{"compound": "FrHgLiS2", "space_group": "I-4m2, #119", "method": "LDA", "calculated smallest direct gap [eV]": 0.929}
{"compound": "CdLuNO", "space_group": "Pmma, #51", "method": "DD-RSH-CAM", "calculated smallest direct gap [eV]": 2.342}
{"compound": "N3TaZn2", "space_group": "Cmc21, #36", "method": "HSE06", "calculated band gap [eV]": 3.49, "observed": "N3TaZn2 (alloy, P63mc): band gap 2.4 eV (film, UV-Vis absorption)"}
{"compound": "Mg2Pd3Sb", "space_group": "P-3m1, #164", "method": "PBEsol", "frequency of the lowest Γ-point optical mode (negative values denote imaginary frequencies) [1/cm]": 73.05, "ab-plane electron-phonon resistivity at 300 K [μΩ cm]": 18.63, "phonon resistivity ρ_ph parallel to c at T = 300 K [μΩ cm]": 17.40, "electron-phonon coupling parameter": 0.482, "electron mean free path at 300 K [nm]": 7.324}
{"compound": "Li2O4SbTl", "space_group": "I-42m, #121", "method": "r2SCAN+D4", "directionally averaged hole effective mass (harmonic mean) [m_e]": 1.213}
{"compound": "Hf2SnSe6", "space_group": "P-3m1", "system": "+1.5% biaxial strain in the (0001) plane, other dimensions held", "method": "HSE06+D3", "calculated band gap [eV]": 1.32}
{"compound": "BeCN2", "space_group": "I-42d", "method": "r2SCAN", "unit-cell parameter a [Å]": 7.721, "cell parameter along the c axis [Å]": 5.063, "density [g/cc]": 2.158, "average nearest-neighbor distance [Å]": 1.347, "minimum first-shell coordination distance d_min of C [Å]": 1.222, "first-shell C bond distance (max.) [Å]": 1.222}
{"compound": "NbO6SnTa", "space_group": "Cm, #8", "system": "(001)-plane biaxial strain: +1%", "method": "SevenNet-l3i5 (machine-learned potential)", "average volume per atom [Å3/atom]": 15.1}
{"compound": "Cu2HfS4Zn", "space_group": "I-42m, #121", "method": "HSE06", "remark": "without LO-TO splitting", "maximum zone-center phonon frequency (no LO-TO splitting) [1/cm]": 373}
{"compound": "Bi2CaHfO6", "space_group": "R3, #146", "system": "(0001)-plane biaxial strain: -2.4%", "method": "HSE06", "strain along the (0001) plane normal [%]": 1.100}
{"compound": "AuF6Fe", "space_group": "R-3, #148", "system": "(10-10)-plane biaxial strain: -0.8%", "method": "MACE-MPA-0 (machine-learned potential)", "remark": "without LO-TO splitting", "maximum zone-center phonon frequency (no LO-TO splitting) [1/cm]": 619}
{"compound": "Cl6Na2PbSn", "space_group": "R3, #146", "method": "LDA", "m_e* [m_e]": 1.01}
{"compound": "Al2NiRuTi2", "space_group": "P-6m2, #187", "method": "r2SCAN", "formation energy per atom [eV atom⁻¹]": -0.54}
{"compound": "Ca4CdSe6Sr", "space_group": "C2/m, #12", "system": "(010)-plane biaxial strain: -3.6%", "method": "r2SCAN", "average volume per atom [Å3/atom]": 25.3}
{"compound": "LiO2Cl", "space_group": "Cmcm", "system": "at 3 GPa", "method": "GW (G₀W₀@HSE06)", "calculated smallest direct gap [eV]": 7.495}
{"compound": "ordered In0.5Ga0.5N", "space_group": "R3m, #160", "system": "(0001)-plane biaxial strain: -1%", "method": "HSE06", "calculated smallest direct gap [eV]": 1.272, "observed": "In0.5Ga0.5N (alloy, wurtzite, P63mc): band gap 1.75 eV (film, 295 K, optical absorption)"}
{"compound": "InN", "space_group": "F-43m", "method": "PET-OMAD-S (machine-learned potential)", "average volume per atom [Å3/atom]": 15.5, "observed": "InN (P63mc): volume 15.39 Å³/atom (diffraction)"}
{"compound": "YTaN2", "space_group": "R-3m", "method": "PBEsol", "incompressibility [GPa]": 257}
{"compound": "GaSSeTl", "space_group": "P63mc, #186", "system": "(0001)-plane biaxial strain: +3.6%", "method": "PET-MAD-S 1.6+D3(BJ) (machine-learned potential)", "remark": "without LO-TO splitting", "maximum zone-center phonon frequency (no LO-TO splitting) [1/cm]": 265}
{"compound": "HfSe6SnZr", "space_group": "P312, #149", "system": "(0001)-plane biaxial strain: -1.5%", "method": "rVV10", "remark": "without LO-TO splitting", "maximum zone-center phonon frequency (no LO-TO splitting) [1/cm]": 224}
{"compound": "CaIrO3-type GeMgO3", "method": "rigid-ion Morse (force field)", "average volume per atom [Å3/atom]": 9.4, "observed": "GeMgO3 (C2/c): volume 10.88 Å³/atom (293 K, diffraction)"}
{"compound": "H6RuSr2", "space_group": "Fm-3m, #225", "system": "(001)-plane biaxial strain: +1%", "method": "r2SCAN", "E_strained − E_unstrained [meV per atom]": 0.921, "mean in-plane stress σ_∥ (positive = tensile) [GPa]": 1.193}
{"compound": "ordered Ba0.5Sr0.5Au2", "space_group": "C2/m, #12", "method": "r2SCAN+D3(BJ)-ATM", "average volume per atom [Å3/atom]": 26.4}
{"compound": "BrCl3Hf2S4", "space_group": "P1, #1", "method": "PET-MAD-S 1.6+D3(BJ) (machine-learned potential)", "formation energy per atom [eV atom⁻¹]": -1.64}
{"compound": "AsF4", "space_group": "P1, #1", "method": "r2SCAN+D3(BJ)", "frequency of the lowest Γ-point optical mode (negative values denote imaginary frequencies) [1/cm]": 41.52}
{"compound": "ordered GaP0.5Sb0.5", "space_group": "Cm, #8", "method": "r2SCAN", "average volume per atom [Å3/atom]": 24.2}
{"compound": "AlC2Ta", "space_group": "P4/mmm, #123", "system": "keeping the HfAlC2 lattice", "method": "HISS+SOC", "mean density of states in a window of roughly ±0.2 eV centred on E_F [states/eV per atom]": 0.131}
{"compound": "AlTe", "space_group": "P63/mmc, #194", "method": "rev-vdW-DF2", "average volume per atom [Å3/atom]": 25.3}
{"compound": "Li2ClI", "space_group": "I-42d", "system": "+1.5% biaxial strain in the (001) plane", "method": "LDA", "calculated smallest direct gap [eV]": 4.433}
{"compound": "MoPt3Al2", "space_group": "P4/mmm", "system": "on the lattice of MoRh3Al2", "method": "BEEF-vdW", "remark": "without LO-TO splitting", "maximum zone-center phonon frequency (no LO-TO splitting) [1/cm]": 359}
{"compound": "CPSc2", "space_group": "R-3m, #166", "method": "HSE06", "frequency of the lowest Γ-point optical mode (negative values denote imaginary frequencies) [1/cm]": 212.3}
{"compound": "ordered AlP0.75Sb0.25", "space_group": "Amm2, #38", "system": "uniaxial strain ∥ [100]: -2.4%", "method": "PBEsol", "average volume per atom [Å3/atom]": 22.2}